DFT results

When hexagonal Zr3O (P6_322) is calculated with revTPSS (remark: doubtful: it includes the strain energy of another functional's geometry), the formation enthalpy is -1.46 eV/atom.
When AuAgInSn (Pmm2) (1 + 1 superlattice) is calculated with PBEsol, the formation enthalpy is -0.12 eV/atom.
When tetragonal GaBIn2P4 (P-4m2) (2/2 SL) is calculated with PET-MAD-S 1.6 (machine-learned potential), the formation enthalpy is -0.17 eV/atom.
When monoclinic Zr2CN (C2/m) is calculated with r²SCAN+rVV10 (remark: doubtful: it includes the strain energy of another functional's geometry), the formation enthalpy is -1.61 eV/atom.
When monoclinic SnPbSTe (Pm) (3/3 SL) is calculated with PBE, the formation enthalpy is -0.37 eV/atom.
When A15 Mo3Si (Pm-3n) is calculated with LDA, the formation enthalpy is -0.37 eV/atom. In experiments on Mo3Si (Pm-3n), the formation enthalpy is -125 kJ/mol (give or take 0.016, at 298 K, by combustion calorimetry).
We ran r2SCAN on monoclinic InGaSeS (P2_1) (2/2 SL) (remark: doubtful: it includes the strain energy of another functional's geometry) and found that its formation enthalpy is -0.62 eV/atom.
When trigonal LiScSeS (P3m1) (2/2 SL) is calculated with PET-MAD-S 1.6 (machine-learned potential), the formation enthalpy is -1.75 eV/atom.
When Ta2NbVC4 (P-6m2) (2 + 2 superlattice) is calculated with SevenNet-l3i5 (machine-learned potential), the formation enthalpy is -0.16 eV/atom.
When orthorhombic Fe2NiB3 (Cmcm) is calculated with PBE, the formation enthalpy is -0.34 eV/atom.
We ran SevenNet-0 (machine-learned potential) on tetragonal ZrScRu6C2 (P4/mmm) (1/1 SL) and found that its formation enthalpy is -0.34 eV/atom.
We ran r2SCAN on cubic HfCo2 (Fd-3m) and found that its formation enthalpy is -0.21 eV/atom. In the lab, it shows a formation enthalpy of -0.4084 eV/atom (298 K, direct synthesis calorimetry).
When trigonal In2GaAs2Sb (P3m1) is calculated with PET-MAD-S 1.6 (machine-learned potential), the formation enthalpy is -0.34 eV/atom.
When monoclinic SnGe3Se2S2 (Pm) (2/2 SL) is calculated with PET-OMat-S (machine-learned potential), the formation enthalpy is -0.26 eV/atom.
We ran r2SCAN on tetragonal SrPd2AsSb (I4mm) (remark: doubtful: it includes the strain energy of another functional's geometry) and found that its formation enthalpy is -0.82 eV/atom.
When antiperovskite lithium oxybromide (Pm-3m) is calculated with PBEsol, the formation enthalpy is -1.78 eV/atom.
When monoclinic MgCdSi2As2P2 (C2) (1/1 SL) is calculated with MACE-MPA-0 (machine-learned potential), the formation enthalpy is -0.27 eV/atom.
When β-LiAg (Pm-3m) is calculated with r2SCAN, the formation enthalpy is -0.16 eV/atom.
We ran PBE on SnPbSeTe (P4/mmm) and found that its formation enthalpy is -0.38 eV/atom.
When trigonal Co2Cu2AlIn (P3m1) (1/1 SL) is calculated with SevenNet-0 (machine-learned potential), the formation enthalpy is 0.15 eV/atom.
We ran PBE on tetragonal CoNiCu2Al4 (P4/mmm) (2/2 SL) and found that its formation enthalpy is -0.43 eV/atom.
We ran PBEsol on trigonal HfTiTa2Nb2C6 (P3m1) (2/2 SL) and found that its formation enthalpy is -0.78 eV/atom.
We ran PET-MAD-S 1.6 (machine-learned potential) on trigonal TaNbCN (P3) (2/2 SL) and found that its formation enthalpy is -0.82 eV/atom.
When hexagonal WMoSe2S2 (P-6m2) (2/2 SL) is calculated with optB86b-vdW (remark: doubtful: it includes the strain energy of another functional's geometry), the formation enthalpy is -0.79 eV/atom.
We ran r2SCAN on tetragonal Zr2SiGeO8 (I-4) (remark: doubtful: it includes the strain energy of another functional's geometry) and found that its formation enthalpy is -3.12 eV/atom.
When orthorhombic NbTiGe2 (Pmmm) is calculated with PBE (remark: doubtful: it includes the strain energy of another functional's geometry), the formation enthalpy is -0.35 eV/atom.
When monoclinic MgCdHg2Te4 (Pm) (1/1 SL) is calculated with PBEsol+D3(BJ)+SOC (remark: doubtful: it includes the strain energy of another functional's geometry), the formation enthalpy is -0.26 eV/atom.
When trigonal LiCdB2 (P-3m1) (4/4 SL) is calculated with PET-OMat-S (machine-learned potential), the formation enthalpy is 0.22 eV/atom.
When monoclinic SnGeSeS (Cm) (4/4 SL) is calculated with r2SCAN (remark: doubtful: it includes the strain energy of another functional's geometry), the formation enthalpy is -0.27 eV/atom.
We ran PBE on hexagonal NbWSe4 (P-6m2) (remark: doubtful: it includes the strain energy of another functional's geometry) and found that its formation enthalpy is -0.66 eV/atom.
When monoclinic YGaSc4N6 (P2/m) (1/1 SL) is calculated with MACE-MPA-0 (machine-learned potential), the formation enthalpy is -1.54 eV/atom.
When hexagonal NbSiC2 (P6_3mc) is calculated with PBE (remark: doubtful: it includes the strain energy of another functional's geometry), the formation enthalpy is 0.10 eV/atom.